First-principles data

| Formula | Symmetry | System | lab value | Functional | Remark | Result |
|---|---|---|---|---|---|---|
| HfNbV4 | R-3m | - | - | PW91 | - | V/N 15.8 Å³ per atom |
| LaSi₂TaO₈ | I4̄m2, no. 119 | - | - | GGA-PBEsol | - | bulk elastic modulus 195 GPa |
| CuInS₂ | Ama2, no. 40 | - | CuInS2 (I-42d): formation enthalpy = -222 kJ/mol (give or take 0.034, from 902 to 1,110 K, by Knudsen-cell mass spectrometry) | GGA-PBE | doubtful: it includes the strain energy of another functional's geometry | formation enthalpy -0.46 eV per atom |
| (112̄0)-oriented Sr₂PtAgAs₂ surface | P6̄m2, no. 187 | 8.7 Å thick | - | GGA-PBEsol | - | DOS within ~0.2 eV of E_F 0.586 states/eV per atom |